{"compound": "gold thallium selenide (AuTlSe2)", "space_group": "I-4m2", "system": "(100) facet, 9.1 Å slab", "method": "r2SCAN", "mean nearest-neighbour distance [Å]": 2.647, "z_max − z_min of the slab's atomic positions [Å]": 9.263, "shortest interatomic distance d_min [Å]": 2.342}
{"compound": "rutile ZnF2", "space_group": "P42/mnm", "system": "(110) surface, 13.6 Å film", "method": "PBE", "CBM depth below vacuum [eV]": 5.3}
{"compound": "(101)-oriented alpha-cristobalite SiO2 surface", "system": "8.0 Å slab", "method": "non-SCC DFTB (tight binding)", "E_surf [J m-2]": 1.1, "lab value": "SiO2 (phase not stated): mean surface energy = 0.2577 J/m² (powder, filler surface in air, sum of dispersion and polar components, gravimetric wetting measurement)"}
{"compound": "lead bromide (PbBr2)", "space_group": "Pnma", "system": "free-standing 2D crystal, 1-layer", "method": "r2SCAN+rVV10", "calculated band gap [eV]": 3.2}
{"compound": "(10-10)-oriented intermetallic NiFe surface", "space_group": "R-3m", "system": "5.0 Å slab", "method": "PBE", "calculated band gap [eV]": 0.0}
{"compound": "(110)-oriented c-BP surface", "system": "19.2 Å slab", "method": "r2SCAN", "remark": "doubtful: it includes the strain energy of another functional's geometry", "E_surf [J m-2]": 2.1}
{"compound": "gallium aluminum oxide (GaAl3O6)", "space_group": "R-3", "method": "PBE", "calculated band gap [eV]": 4.8, "lab value": "GaAl3O6 (alloy, R-3c): band gap = 7.88 eV (film, XPS energy-loss onset)"}
{"compound": "CaPbMg4S6O24", "space_group": "P-3", "method": "SevenNet-l3i5 (machine-learned potential)", "ΔEf [eV per atom]": -1.9}